CdSb (P4/mmm), on the lattice of InSb / r2SCAN meta-GGA / mean NN distance 3.026 Å / average Cd-site bond length (6 nearest neighbors) 3.055 Å
AlGaSe2Te (R3m) / vdW-DF-C09 (remark: doubtful: it includes the strain energy of another functional's geometry) / formation energy from the elements -0.5 eV per atom
Mg2Co5GeC2 (P4/mbm) / GGA-PBE / magnetic moment 0.0 μ_B/atom
ordered CdS0.75Se0.25 (R3m) / PBE+D3(BJ) / reciprocal of the direction-averaged inverse hole effective mass 0.306 m_e
KLaSn2O6 (P4/mmm), +0.5% biaxial strain in the (110) plane / BLYP+D3(BJ) / volume per atom 14 Å3/atom
ordered Mg0.4Zn0.6O (Imm2), +1% uniaxial strain along [100] / rigid-ion Morse (force field) / E_strained − E_unstrained 0.323 meV atom⁻¹ / stress along the uniaxial loading direction (positive for tension) 0.863 GPa
Y2AsTe2S (P-3m1) / GGA-PBE / formation energy from the elements -0.9 eV per atom
NaPt3Al (P6/mmm) / r2SCAN meta-GGA (remark: doubtful) / average DOS within approximately ±0.2 eV of the Fermi level 0.301 states/eV per atom
LiFeF4 (I41/amd), at 7.5 GPa / r2SCANh (remark: not the ground state) / magnetic moment 0.8 μ_B/atom
TiCoIrAl (Pmmm) / GGA-PBE / volume per atom 14 Å3/atom
CrFePtNi (Pmm2) / MACE-MPA-0 (machine-learned potential) / formation energy from the elements -0.1 eV per atom
alpha-lithium aluminum oxide (R-3m), +2.4% biaxial strain in the (0001) plane / GGA-PBEsol / volume per atom 8 Å3/atom; vs lab value: unstrained LiAlO2 (P41212): volume = 10.52 Å³/atom (diffraction)